With PBEsol, we obtain for rutile niobium dioxide a polycrystalline transverse sound velocity of 4.105 km s⁻¹ and a Debye temperature (elastic) of 604.2 K. Experiment gives NbO2 (I41/a) a Debye temperature of 591 K (single crystal, 295 K, from elastic constants, ultrasonic pulse transit times). Experiment gives NbO2 (tetragonal, I41/a) a transverse speed of sound of 4.069 km/s (298 K, Hill average from single-crystal constants, ultrasonic pulse). Calculations on Sc3Y2Ga2N7 [R3m] (at 12 GPa) with r2SCAN yield a hole effective mass (harmonic mean over directions) of 0.610 m_0. Calculations on CoWS2Se2 [P-3m1] with TM (remark: doubtful: it includes the strain energy of another functional's geometry) yield an E_form of -0.38 eV per atom. With WC, we obtain for Ba5SrLa2Sn8 [I4/mmm] (remark: doubtful: it includes the strain energy of another functional's geometry) an E_form of -0.70 eV per atom. Calculations on Ni3Pd3InSn [Pm] ((010) biaxial strain, ε = +1%) with r2SCAN yield a mean atomic volume of 14.6 A^3/atom. Calculations on lacunar spinel Nb4GaS8 (external pressure of 4 GPa) with GFN1-xTB (tight binding) yield a mean atomic volume of 16.8 A^3/atom. In experiments on Nb4GaS8 (F-43m) at ambient pressure, the volume is 19.14 Å³/atom (293 K, diffraction). With LDA (VWN), we obtain for CoNiW2P4 [P-3m1] a mean density of states in a window of roughly ±0.2 eV centred on E_F of 0.329 states/eV per atom. Calculations on MgIn2O4 (magnesium indium oxide) [Cmce] with LAK (remark: doubtful: it includes the strain energy of another functional's geometry) yield an E_form of -2.13 eV per atom. With PET-OMat-S (machine-learned potential), we obtain for NbRuMo6 [P4/mmm] a lowest q = 0 optical phonon frequency ν_opt (minus sign if imaginary) of 78.32 1/cm. Calculations on wurtzite CdO [P63mc] (started as wurtzite) with r2SCAN yield a c33 of 94.21 GPa, a c44 of 19.02 GPa, a Hill-averaged Poisson ratio of 0.427, a longitudinal sound velocity v_l (polycrystalline) of 4.336 km s⁻¹, a polycrystalline transverse sound velocity of 1.548 km s⁻¹ and a Debye temperature (elastic) of 205.7 K. In experiments on CdO (cubic, Fm-3m), the Debye temperature is 415 K. Calculations on Ba2La2S5 [Ima2] with PET-OMAD-S (machine-learned potential) (remark: without LO-TO splitting) yield a top zone-centre optical mode of 321 1/cm. Calculations on ZnHgSi2P4 [I-4] with r2SCAN yield a hole effective mass (harmonic mean over directions) of 0.291 m_0. With N12-SX, we obtain for Sn2MnTe4 [C2/m] (spins up-up-down) a maximum site-projected spin moment of 3.828 μ_B. Calculations on V2Mn [I4/mmm] with MACE-MPA-0 (machine-learned potential) yield a lowest q = 0 optical phonon frequency ν_opt (minus sign if imaginary) of 213.6 1/cm. With optB88-vdW, we obtain for Mg2IrZnO6 [R3] a mean density of states in a window of roughly ±0.2 eV centred on E_F of 0.711 states/eV per atom. Calculations on La2Ni2SnSiAs2 [P4mm] with PBEsol yield a c33 of 123.2 GPa, a c44 of 15.85 GPa, a Hill-averaged Poisson ratio of 0.336, a longitudinal sound velocity v_l (polycrystalline) of 4.142 km s⁻¹, a polycrystalline transverse sound velocity of 2.058 km s⁻¹ and a Debye temperature (elastic) of 250.0 K.